Cu5O2(PO4)2 (P-1): theory against experiment

Volume
- calculated, HSE06 hybrid DFT: 11.8 Å³/atom
- calculated, r²SCAN+U: 11.07 Å³/atom
- calculated, r²SCAN+U+rVV10: 10.79 Å³/atom
- calculated, r2SCAN meta-GGA: 11.4 Å³/atom
- lab: 11.35 Å³/atom (diffraction)